Calculated properties

TaWSe8 (space group P422) by GGA-PBE (remark: without LO-TO splitting) => highest-frequency Γ mode without LO–TO splitting 219 cm^-1
indium phosphide (InP), -1% (001) biaxial strain by PET-OMAD-S+D3(BJ) (machine-learned potential) (remark: without LO-TO splitting) => highest-frequency Γ mode without LO–TO splitting 313 cm^-1; vs measured: unstrained InP (zinc blende (B3), F-43m): highest zone-centre phonon 306.9 cm⁻¹ (confocal micro-Raman)
ordered Sn$_{0.625}$Si$_{0.375}$ (space group #215) by GGA-PBEsol (remark: without LO-TO splitting) => highest-frequency Γ mode without LO–TO splitting 328 cm^-1
tetragonal ZrOS by GGA-PBE (remark: without LO-TO splitting) => highest-frequency Γ mode without LO–TO splitting 550 cm^-1
Sr2RbAsBr2 (space group P-6m2) by GGA-PBEsol (remark: without LO-TO splitting) => highest-frequency Γ mode without LO–TO splitting 180 cm^-1
marcasite FeS$_2$, +3% (001) biaxial strain by GGA-PBE (remark: without LO-TO splitting) => highest-frequency Γ mode without LO–TO splitting 417 cm^-1; vs measured: unstrained FeS2 (Pnnm): highest zone-centre phonon 455 cm⁻¹ (Raman scattering)
Ca2ZrTiO6 (space group P4mm) by SevenNet-0 (machine-learned potential) (remark: doubtful: it relaxed to a cell whose proportions differ from the given one's by over 8%; without LO-TO splitting) => highest-frequency Γ mode without LO–TO splitting 783 cm^-1
Zn2STe (space group R3m), +1.5% uniaxial strain along [0001] by GGA-PBE (remark: without LO-TO splitting) => highest-frequency Γ mode without LO–TO splitting 275 cm^-1